Simulation summary

When orthorhombic SrCuO2 (at 2.5 GPa) is calculated with r2SCAN+SOC, the density of states within about 0.2 eV of the Fermi energy is 0.167 states/eV per atom.

We ran r2SCAN-L on Pt2AgGa (I4/mmm) and found that its density of states within about 0.2 eV of the Fermi energy is 0.261 states/eV per atom and its average Fermi velocity is 9.999 10⁵ m/s.

When hexagonal TiSTe (P-6m2, #187) (on the lattice of MoSTe) is calculated with r2SCAN+D3(BJ)+SOC, the density of states within about 0.2 eV of the Fermi energy is 0.890 states/eV per atom and the max. abs. orbital moment on a single atom is 0.106 μ_B.

When tetragonal Y2ZnIn (P4/mmm, #123) (+2.4% uniaxial strain along [001]) is calculated with DFT-PBEsol, the density of states within about 0.2 eV of the Fermi energy is 0.759 states/eV per atom, the average Fermi velocity is 3.116 10⁵ m/s, the E(ε) − E(0) is 1.851 meV/atom and the axial stress under uniaxial loading (tensile positive) is 1.100 GPa.

We ran DFT-PBEsol on ZrNbSi2Sb2 (P4mm) and found that its density of states within about 0.2 eV of the Fermi energy is 0.281 states/eV per atom, its polycrystalline shear modulus in the Voigt-Reuss-Hill approximation is 98.39 GPa, its modulus of elasticity (Hill average) is 236.2 GPa, its elastic constant C11 is 224.6 GPa, its elastic constant C12 is 79.05 GPa and its elastic constant C13 is 83.35 GPa.

When rutile TaO2 (P42/mnm) is calculated with DFT-PBEsol, the density of states within about 0.2 eV of the Fermi energy is 0.394 states/eV per atom.

We ran DFT-HSE06 on NiAl2 (Cmcm) and found that its density of states within about 0.2 eV of the Fermi energy is 0.344 states/eV per atom.

We ran DFT-r2SCAN on rhombohedral NbTa2C2 (R-3m, #166) and found that its density of states within about 0.2 eV of the Fermi energy is 0.300 states/eV per atom.

We ran DFT-r2SCAN on trigonal CaScCu2Ge2 (P-3m1, #164) and found that its density of states within about 0.2 eV of the Fermi energy is 0.400 states/eV per atom.

We ran r2SCAN+SOC on hexagonal Hf2ZnC (P63/mmc, #194) and found that its density of states within about 0.2 eV of the Fermi energy is 0.490 states/eV per atom.

We ran r2SCAN+rVV10 on rhombohedral Co3RuGeSi3 (R3, #146) and found that its density of states within about 0.2 eV of the Fermi energy is 0.370 states/eV per atom, its near-EF spin polarization is -50.63 % and its largest atomic spin magnetic moment is 0.467 μ_B.

We ran DFT-HSE06 on cubic Co2CuAl (Fm-3m, #225) and found that its density of states within about 0.2 eV of the Fermi energy is 0.300 states/eV per atom, its near-EF spin polarization is -21.29 % and its largest atomic spin magnetic moment is 1.882 μ_B.

When Mn3Mo (Immm) (-1.6% biaxial strain in the (001) plane) is calculated with TM, the density of states within about 0.2 eV of the Fermi energy is 1.105 states/eV per atom, the average Fermi velocity is 2.721 10⁵ m/s, the near-EF spin polarization is 45.31 % and the largest atomic spin magnetic moment is 1.742 μ_B.

We ran PBEsol+SOC on cubic Au2TiAl (Fm-3m, #225) (on the lattice of Zr2TiAl) and found that its density of states within about 0.2 eV of the Fermi energy is 0.673 states/eV per atom.

When tetragonal ordered Hf0.8Zr0.2 (I4/m, #87) is calculated with HISS, the density of states within about 0.2 eV of the Fermi energy is 0.939 states/eV per atom.

When tetragonal ErFe2Si2 (I4/mmm, #139) (+2% biaxial strain in the (001) plane, other dimensions held) is calculated with rev-vdW-DF2+U (remark: doubtful), the density of states within about 0.2 eV of the Fermi energy is 0.964 states/eV per atom.

When rhombohedral HfSe2 (R-3m, #166) (on the lattice of TiSe2) is calculated with DFT-HSE06, the density of states within about 0.2 eV of the Fermi energy is 0.050 states/eV per atom.

We ran DFT-HSE06 on tetragonal CaLa2GeO (P4/mmm, #123) (on the lattice of CaLa2SnO) and found that its density of states within about 0.2 eV of the Fermi energy is 0.699 states/eV per atom.

When orthorhombic In4BSb5 (Imm2, #44) is calculated with DFT-r2SCAN, the density of states within about 0.2 eV of the Fermi energy is 0.035 states/eV per atom.

When trigonal NiCu3Ga2 (P-3m1, #164) is calculated with DFT-PBEsol, the density of states within about 0.2 eV of the Fermi energy is 0.519 states/eV per atom, the polycrystalline shear modulus in the Voigt-Reuss-Hill approximation is 35.35 GPa, the modulus of elasticity (Hill average) is 97.73 GPa, the elastic constant C11 is 175.4 GPa, the elastic constant C12 is 130.2 GPa and the elastic constant C13 is 95.15 GPa.

When hexagonal AuAg5 (P-62m, #189) is calculated with SCAN, the density of states within about 0.2 eV of the Fermi energy is 0.280 states/eV per atom.

We ran r2SCAN+rVV10 on TaAuCu (P-6m2) and found that its density of states within about 0.2 eV of the Fermi energy is 0.299 states/eV per atom, its average Fermi velocity is 6.391 10⁵ m/s, its free-carrier plasma energy averaged over all directions is 4.959 eV, its free-carrier plasma energy in the ab plane is 3.085 eV, its Drude plasma energy ħω_p along the c axis is 7.398 eV and its bulk resistivity × MFP, directional mean is 14.75 10⁻¹⁶ Ω m².

When tetragonal ScZrRh2 (P4/mmm, #123) is calculated with OFR2, the density of states within about 0.2 eV of the Fermi energy is 0.777 states/eV per atom.

When cubic ordered Ba0.5Sr0.5Mg2 (F-43m, #216) is calculated with r2SCAN+D3(BJ), the density of states within about 0.2 eV of the Fermi energy is 0.847 states/eV per atom.

When rhombohedral BaSrIrGa (R3m, #160) is calculated with HSEsol, the density of states within about 0.2 eV of the Fermi energy is 0.653 states/eV per atom and the average Fermi velocity is 3.270 10⁵ m/s.

When HfCu4Pt (F-43m) is calculated with DFT-r2SCAN, the density of states within about 0.2 eV of the Fermi energy is 0.402 states/eV per atom.

When orthorhombic ordered Ta1.5Nb2.5Au (Amm2, #38) (at 2 GPa) is calculated with DFT-PBEsol, the density of states within about 0.2 eV of the Fermi energy is 0.905 states/eV per atom.

We ran DFT-r2SCAN on NbTi3Si2Ge2 (Pm) and found that its density of states within about 0.2 eV of the Fermi energy is 0.520 states/eV per atom.

When trigonal CoNi3Pd2 (P3m1, #156) (on the lattice of CoNi3Cu2) is calculated with TASK, the density of states within about 0.2 eV of the Fermi energy is 1.018 states/eV per atom, the near-EF spin polarization is -70.38 % and the largest atomic spin magnetic moment is 1.907 μ_B.

When tetragonal GaAsSiO (P4/nmm, #129) is calculated with AM05, the density of states within about 0.2 eV of the Fermi energy is 0.295 states/eV per atom.

When ZrAuAl2 (P4/mmm) is calculated with DFT-PBEsol, the density of states within about 0.2 eV of the Fermi energy is 0.397 states/eV per atom, the average Fermi velocity is 6.091 10⁵ m/s, the polycrystalline shear modulus in the Voigt-Reuss-Hill approximation is 68.36 GPa, the modulus of elasticity (Hill average) is 174.3 GPa, the elastic constant C11 is 208.5 GPa and the elastic constant C12 is 101.5 GPa.

We ran r2SCAN-L on D03 Fe3Ga (Fm-3m, #225) and found that its density of states within about 0.2 eV of the Fermi energy is 1.034 states/eV per atom, its average Fermi velocity is 2.600 10⁵ m/s, its near-EF spin polarization is -56.87 % and its largest atomic spin magnetic moment is 2.436 μ_B. In experiments on it, the ordered moment is 1.7 μB (for Fe).